Simulation summary

Ba<sub>5</sub>NbN<sub>5</sub> in Pbcm | DFT (r2SCAN) | electron effective mass: 0.53 m0
ScNbFe<sub>4</sub> in F-43m | DFT (r2SCAN) | magnetisation μ<sub>0M</sub>: 0.99 T | spin polarization P at the Fermi energy: 18 % [measured: Sc0.5Nb0.5Fe2 (alloy, P63/mmc): saturation moment per atom = 0.1433 μB (4 K, magnetometry)]
Ba<sub>3</sub>In<sub>2</sub>P<sub>4</sub> in Pnnm | r²SCAN+rVV10 | incompressibility: 44 GPa
C<sub>9</sub>H<sub>14</sub>N<sub>4</sub>O in P-1 | r²SCAN+rVV10 | energy above the convex hull: 208 meV/atom | atomisation energy per atom: 4.55 eV per atom | density ρ: 1.45 g/cm³
Zr<sub>3</sub>Ir<sub>2</sub>Cu in Cmmm | DFT (r2SCAN) | shortest Zr–Cu distance: 2.76 angstrom | shortest Zr–Ir distance: 2.82 angstrom
Ca3Zn2Ge2 in C2/m | DFT (r2SCAN) | DOS at the Fermi level: 0.36 per eV per atom
SrLaAuSe<sub>3</sub> in Cmcm | hybrid DFT (HSE06) | theoretical smallest valence-to-conduction band separation at the same k-point: 2.07 eV | theoretical E<sub>gap</sub> with SO coupling: 1.97 eV | theoretical SOC-corrected minimum direct gap: 1.97 eV
La12Ga5Sn in Immm | DFT (r2SCAN) | occupation n_5d per La atom: 2.1 | barycentre of the filled part of the La 5d band referenced to the Fermi energy: -1.19 eV | occupation n_4f per La atom: 0.1 | barycentre of the filled part of the La 4f band referenced to the Fermi energy: -0.81 eV | occupation n_4s per Ga atom: 1.1 | barycentre of the filled part of the Ga 4s band referenced to the Fermi energy: -5.78 eV
MgBe2P2 in P-3m1 | DFT (r2SCAN) | in-plane electron effective mass m*<sub>ab</sub>: 0.39 m0 | electron effective mass along c: 0.25 m0
lanthanum hafnium oxide in P2<sub>1</sub> | DFT (r2SCAN) | average Bader volume of La: 18.5 Å^3 | average Bader volume of Hf: 10.1 Å^3 | average Bader volume of O: 14.2 Å^3
TaNiAl in Amm2 | DFT (r2SCAN) | 44 component of the elastic stiffness tensor in Voigt notation: 114 GPa | 55 component of the elastic stiffness tensor in Voigt notation: 108 GPa | 66 component of the elastic stiffness tensor in Voigt notation: 108 GPa
C<sub>14</sub>H<sub>10</sub>Cl<sub>4</sub>FeO<sub>2</sub>S<sub>7</sub> in P-1 | r²SCAN+rVV10 | V<sub>zz</sub>(Fe): 1.41 ×10²¹ V/m² | EFG asymmetry (Fe): 0.27
YMgGa<sub>4</sub> in P-6m2 | DFT (r2SCAN) | formation enthalpy: -0.44 eV per atom
Rh9Ir2Pd in P4/mmm | DFT (r2SCAN) | ε<sub>2</sub> at 0.5 eV excluding the intraband (Drude) term: 235 | ε<sub>2</sub> at 0.75 eV excluding the intraband (Drude) term: 102 | ε<sub>2</sub> at 1 eV excluding the intraband (Drude) term: 68 | ε<sub>2</sub> at 1.25 eV excluding the intraband (Drude) term: 55 | ε<sub>2</sub> at 1.5 eV excluding the intraband (Drude) term: 47 | ε<sub>2</sub> at 2 eV excluding the intraband (Drude) term: 31
CaSnS<sub>3</sub> in P2<sub>1</sub>/c | r²SCAN+rVV10 | formation enthalpy: -1.20 eV per atom
BaBiBS<sub>4</sub> in C2/m | r²SCAN + spin-orbit coupling | hole-band spin splitting: 0.00 meV | coefficient α of the SOC-induced valence-band spin splitting: 0.00 eV Å | conduction-band spin splitting Δ<sub>c</sub>: 0.00 meV | spin-splitting parameter α of the conduction band: 0.00 eV Å